[CHGNet 0.3.0 (machine-learned potential)] AgNa4Cl5 in Immm: volume per atom = 22.7 Å^3/atom
[r2SCAN] CsK2V2F9 in P63/mmc: magnetic moment = 0.29 Bohr magnetons per atom
[rev-vdW-DF2] Ge4SSe3 in P21, -2.4% uniaxial strain along [010]: total energy per atom referenced to zero strain = 0.968 meV per atom, stress along the uniaxial loading direction (positive for tension) = -0.536 GPa
[PBE] NaCa2Nb3O10 in P4/mmm: volume per atom = 14.4 Å^3/atom
[optB88-vdW] LiGaO2 in I41/amd: calculated electronic band gap = 3.12 eV [measured: LiGaO2 (Pna21): band gap = 5.6 eV (powder, optical band gap)]
[PBEsol] TiMoRu2 in P4/mmm (remark: without LO-TO splitting): highest phonon wavenumber at q = 0 (without LO–TO splitting) = 283 cm⁻¹
[PBEsol] Nb3ZrC2 in Cm: volume per atom = 14.4 Å^3/atom
[PET-OMat-S (machine-learned potential)] CaHgGeSe3 in P-6: elastic stiffness c11 = 21.80 GPa, elastic stiffness c12 = 28.19 GPa, elastic stiffness c13 = 9.75 GPa, elastic stiffness c33 = 33.55 GPa, elastic stiffness c44 = 4.49 GPa
[r2SCAN] ZrSn3S8, two-dimensional crystal, -1.2% in-plane biaxial strain: hole effective mass mh* harmonically averaged over directions = 0.379 m_e, total energy per atom referenced to zero strain = 3.605 meV per atom, mean normal membrane stress (tension positive) = -1.198 N/m
[optB88-vdW] InAl5As6 in Pmm2 (remark: doubtful: it includes the strain energy of another functional's geometry): formation energy per atom = -0.50 eV/atom
[PET-OMat-S (machine-learned potential)] VSi5C6 in P-4m2, at a pressure of 2.5 GPa: volume per atom = 10.6 Å^3/atom
[PBE+D3(BJ)] Ta2WMoS8 in Pmm2, +2.4% [100] uniaxial strain, lateral dimensions fixed: calculated electronic band gap = 0.00 eV
[LDA] OsRu3B8 in Amm2: a = 4.606 Å, b-axis length = 5.670 Å, c lattice constant = 8.023 Å, density ρ = 9.192 g cm⁻³, mean nearest-neighbour (NN) spacing = 1.914 Å
[PBE+SOC] VRuSi in F-43m: D(E) averaged from about 0.2 eV below to about 0.2 eV above EF = 1.523 states/eV per atom, average electron speed at the Fermi level = 2.215 10⁵ m/s
[PBE0@PBE] alpha-CaF2: calculated electronic band gap = 10.29 eV [measured: band gap = 12.2 eV (fluorite, low temperature)]
[HSE06@PBE] Ga2TeSe in P-3m1: calculated lowest direct bandgap = 0.897 eV [measured: GaTe0.5Se0.5 (alloy, monoclinic, C2/m): band gap = 1.8 eV (nanostructure, photoluminescence)]
[PBE] ZrSi2O6 in C222, (010)-plane biaxial strain: +1.5%: total energy per atom referenced to zero strain = 3.260 meV per atom, mean biaxial stress (tension positive) = 2.044 GPa
[PET-MAD-S 1.6 (machine-learned potential)] Ga4AlAs2Sb3 in R3m: formation energy per atom = -0.30 eV/atom
[SevenNet-0 (machine-learned potential)] MoRhCo2 in P3m1: elastic stiffness c44 = 33.04 GPa, ν (Hill average) = 0.401, longitudinal sound speed in the polycrystalline material = 4.804 km s⁻¹, transverse sound velocity vt of the polycrystalline aggregate = 1.955 km s⁻¹, θD from elastic constants = 279.8 K
[GFN1-xTB (tight binding)] Ga5AlN6 in Cm, -1.5% biaxial strain in the (001) plane: volume per atom = 12.6 Å^3/atom
[HSE06] PbCdSeTe in R3m, at a pressure of 4.5 GPa: calculated lowest direct bandgap = 1.320 eV
[HSE06@PBE] WMoS4, two-dimensional crystal, uniaxial strain εyy = -2%, y in-plane and ⊥ shortest lattice vector: calculated lowest direct bandgap = 2.328 eV
[HSE06] ceria (CeO2), +4.5% axial strain in the [111] direction: calculated electronic band gap = 3.42 eV [measured: unstrained CeO2 (Fm-3m): band gap = 3.19 eV]
[PBEsol] IrPt3Ni4Si8 in Pm, +0.8% axial strain in the [100] direction: D(E) averaged from about 0.4 eV below to about 0.4 eV above EF = 0.274 states/eV per atom, total energy per atom referenced to zero strain = 0.668 meV per atom, stress along the uniaxial loading direction (positive for tension) = 1.921 GPa
[MACE-MPA-0 (machine-learned potential)] Ge5Si2C in P3m1, -1.5% axial strain in the [11-20] direction: volume per atom = 19.7 Å^3/atom
[HSEsol] Al2AsSb in Cm, Cm order with 44% unlike pairs: calculated electronic band gap = 1.22 eV
[PBEsol] Ca2In3As3 in P4mm, -1% axial strain in the [110] direction: a = 4.412 Å, c lattice constant = 9.448 Å, density ρ = 5.863 g cm⁻³, mean nearest-neighbour (NN) spacing = 2.965 Å, distance from calcium to the closest atom in its first coordination shell = 3.007 Å, maximum first-shell bond length around calcium = 3.593 Å
[PBEsol] macedonite (PbTiO3), (110)-plane biaxial strain: +2%: total energy per atom referenced to zero strain = 5.355 meV per atom, mean biaxial stress (tension positive) = 3.624 GPa
[PBEsol] NbCuCo2 in P4/mmm: lowest ω_opt(Γ) (< 0 if imaginary) = 157.1 cm⁻¹
[EAM (force field)] Fe3Co2Ni in P4/mmm: VRH shear modulus G = 59.00 GPa, VRH-averaged elastic modulus E = 158.3 GPa, elastic stiffness c11 = 191.4 GPa, elastic stiffness c12 = 153.5 GPa, elastic stiffness c13 = 153.7 GPa, elastic stiffness c33 = 191.7 GPa
[LDA] WCrB8 in C2/m, -3% biaxial strain in the (100) plane: D(E) averaged from about 0.2 eV below to about 0.2 eV above EF = 0.100 states/eV per atom
[PBEsol] SiSn in P63/mmc: calculated lowest direct bandgap = 0.265 eV